At the DFT (LDA) level, a 2D slab of Nb1 Se2 shows a work function of 5.16 eV.

At the DFT-PBEsol level, L11 NiCu (R-3m) shows a lattice constant a of 2.473 Å, a lattice constant c of 12.20 Å, a density of 9.423 g/cm³ and a mean distance to the nearest neighbour of 2.473 Å.

At the DFT-PBE level, Ti6NbN7 (R-3m) (-0.75% uniaxial strain along [0001]) shows a density of states within about 0.4 eV of the Fermi level of 0.431 states/eV per atom, an energy relative to the unstrained cell of 0.715 meV/atom and a uniaxial stress, positive in tension of -2.872 GPa.

According to DFT-PBE, orthorhombic As4 Fe4 K1 Na1 (No. 65) (spin polarization neglected) (remark: doubtful) has a lattice constant a of 5.379 Å, a lattice constant b of 13.03 Å and a lattice constant c of 5.380 Å.

According to HSE06@PBE, BaHg2Si2Se7 (Pc) (+1% biaxial strain in the (001) plane) has a computed band gap of 1.88 eV.

According to DFT-PBE, orthorhombic Ir1 Nb1 Si1 (No. 62) has a computed band gap of 0.00 eV.

According to HSE06@PBE, tetragonal ordered Zr₀.₅Hf₀.₅O₂ (No. 123) (under 15 GPa) has a computed band gap of 5.48 eV.

In experiments on unstrained Cs2 F6 Si1 (Fm-3m), the volume is 19.52 Å³/atom (diffraction). According to DFT-PBEsol, cubic Cs2 F6 Si1 (No. 225) (uniaxial strain ∥ [111]: +2%) has a volume of 19.4 Å³/atom.